## Mg3Cd5 [P3m1], +3% uniaxial strain along [1-100]
GGA-PBEsol results
lattice parameter along the a axis: 3.213 Å
c: 19.33 Å
ρ: 6.201 g/cm3
⟨d_NN⟩: 3.010 Å
distance from cadmium to the closest atom in its first coordination shell: 3.005 Å
longest Cd–X distance (X = first-shell neighbor): 3.213 Å

## ordered Zr0.5Ti0.5H [Pmmm], -2% biaxial strain in the (010) plane
LAK results
density of states within about 0.2 eV of the Fermi energy: 0.456 states/eV per atom
average Fermi velocity: 3.329 10⁵ m/s

## ordered ZnS0.5Se0.5 [P63mc]
PBE+D3(BJ) results
calculated lowest direct band-gap energy E_dir: 1.541 eV

## Zr2MoN3 (zirconium molybdenum nitride) [I4/mmm]
GGA-PBEsol results
ρ: 7.915 g/cm3
⟨d_NN⟩: 2.186 Å
lattice parameter along the a axis: 3.161 Å
c: 13.46 Å
average Mo-site bond length (6 nearest neighbors): 2.248 Å

## Al4Sb3N [P-43m], on the lattice of Ga4Sb3N
r²SCAN results
lowest Γ-point phonon frequency excluding acoustic modes (imaginary reported as negative): 79.72 cm^-1

## Sc2AlN3 (scandium aluminum nitride) [P-3m1]
GGA-PBE results
elastic tensor component C33: 465.3 GPa
elastic tensor component C44: 133.6 GPa
ν_VRH: 0.222
longitudinal sound speed in the polycrystalline material: 9.824 km/s
transverse elastic wave velocity in the polycrystal: 5.874 km/s
elastic-constant Debye temperature T_D: 884.2 K

## RuCoPtNi [Pmmm]
GGA-PBE results
remark: not the ground state
density of states within about 0.2 eV of the Fermi energy: 1.543 states/eV per atom
spin polarization near the Fermi level: -7.56 %
highest spin magnetic moment among all atomic sites: 1.405 μB

## beta-quartz SiO2, +4.5% uniaxial strain along [1-100], other dimensions held
GGA-PBEsol results
strain-induced change in total energy: 16.44 meV/atom
uniaxial stress (tension positive): 8.648 GPa

## Mn-Fe-Co-Ni compound MnFeCoNi5 [Pmm2]
GGA-PBE results
density of states within about 0.2 eV of the Fermi energy: 0.760 states/eV per atom
spin polarization near the Fermi level: -13.68 %
highest spin magnetic moment among all atomic sites: 3.059 μB

## NaFeNb2O6 (sodium iron niobium oxide) [P4/mmm]
GGA-PBE results
cell volume per atom: 12.5 Å^3/atom

## Ge2SiN4 [R3m], +3% biaxial strain in the (11-20) plane
GGA-PBEsol results
average electron effective mass: 0.39 m0

## LiMn4Fe3O12 (lithium manganese iron oxide) [Im-3]
PBE+U results
net magnetic moment μ: 0.05 μB/atom

## ordered Mg0.75Zn0.25S [Pm-3m]
r2SCAN0 results
remark: doubtful: the step to a band edge, which was taken from another method's bands, may not hold here
calculated bandgap energy: 2.24 eV

## ordered Hf0.5Ti0.5CO4 [I-4m2], at 1.5 GPa
GGA-PBEsol results
direction-averaged hole mass m_h (harmonic mean): 2.030 m0

## TaWSe3Te [P3m1], +2% uniaxial strain along [1-100]
rev-vdW-DF2 results
density of states within about 0.2 eV of the Fermi energy: 0.580 states/eV per atom
strain-induced change in total energy: 3.390 meV/atom
uniaxial stress (tension positive): 2.580 GPa

## Ta2Co12P7 (tantalum cobalt phosphide) [P-6]
SevenNet-0 (machine-learned potential) results
G_VRH: 47.08 GPa
VRH-averaged elastic modulus E: 131.7 GPa
elastic tensor component C11: 271.5 GPa
elastic tensor component C12: 177.2 GPa
elastic tensor component C13: 195.6 GPa
elastic tensor component C33: 261.4 GPa

## Sc5AlN6 [C2/m]
RPBE results
remark: doubtful: it includes the strain energy of another functional's geometry
ΔE_f: -1.54 eV/atom

## Ta2W2Mo [Fmm2], -2.4% uniaxial strain along [001]
GGA-PBEsol results
lattice parameter along the a axis: 3.205 Å
b lattice parameter: 4.597 Å
c: 21.99 Å
ρ: 16.92 g/cm3
⟨d_NN⟩: 2.691 Å
distance from tantalum to the closest atom in its first coordination shell: 2.715 Å

## Mg2GeO2Se2 [Cm], -1.5% uniaxial strain along [010]
GGA-PBEsol results
average electron effective mass: 0.27 m0

## Al2NP [R3m]
PBE+D3 results
cell volume per atom: 15.0 Å^3/atom

## 3R-WS2
GFN1-xTB (tight binding) results
remark: without LO-TO splitting
maximum zone-center phonon frequency (no LO-TO splitting): 445 cm^-1
lab value: WS2 (P63/mmc): highest zone-centre phonon 438 cm⁻¹ (at 300 K, by infrared reflectance, on a pressed pellet)

## β-MoSi2
WC results
remark: doubtful: the gap is so narrow that the bands may be crossed or inverted
calculated lowest direct band-gap energy E_dir: 0.535 eV

## Cs3Bi7Se12 (cesium bismuth selenide) [Cm]
GGA-PBEsol results
cell volume per atom: 32.5 Å^3/atom
lab value: volume 33.29 Å³/atom (293 K, diffraction)

## KSrCO3F [P-6m2], +3% biaxial strain in the (11-20) plane
GGA-PBE results
(11-20) out-of-plane strain: -1.814 %

## portlandite (CaH2O2), +1.5% biaxial strain in the (0001) plane
PBE+D3(BJ) results
direction-averaged hole mass m_h (harmonic mean): 1.270 m0
strain-induced change in total energy: 1.549 meV/atom
average in-plane normal stress (+ tensile, − compressive): 1.900 GPa

## Zr4AlC3 (zirconium aluminum carbide) [P63/mmc]
MACE-MPA-0 (machine-learned potential) results
remark: without LO-TO splitting
maximum zone-center phonon frequency (no LO-TO splitting): 623 cm^-1

## K2BaMgP2O8 [P-3m1], -0.5% biaxial strain in the (0001) plane
GGA-PBEsol results
strain-induced change in total energy: 0.592 meV/atom
average in-plane normal stress (+ tensile, − compressive): -1.090 GPa

## Li-Pd-Al compound LiPdAl2 [Fm-3m], at 5 GPa
r²SCAN results
lattice parameter along the a axis: 5.983 Å
ρ: 5.190 g/cm3
⟨d_NN⟩: 2.591 Å
average Al-site bond length (8 nearest neighbors): 2.591 Å
lab value: LiPdAl2 (Fm-3m) at ambient pressure: a = 6.046 Å (diffraction)

## Nb2CN [Imm2], +3% biaxial strain in the (010) plane
PET-MAD-S 1.6 (machine-learned potential) results
cell volume per atom: 11.8 Å^3/atom

## PdNi7Si8 (palladium nickel silicide) [Cm], -3% biaxial strain in the (001) plane
GGA-PBEsol results
density of states within about 0.4 eV of the Fermi energy: 0.306 states/eV per atom
strain-induced change in total energy: 21.49 meV/atom
average in-plane normal stress (+ tensile, − compressive): -9.334 GPa

## AuI [P42/ncm]
GW (G₀W₀@PBE) results
calculated bandgap energy: 2.10 eV

## LaLu2NbO7 [Cmcm]
MACE-MPA-0 (machine-learned potential) results
lowest Γ-point phonon frequency excluding acoustic modes (imaginary reported as negative): -89.17 cm^-1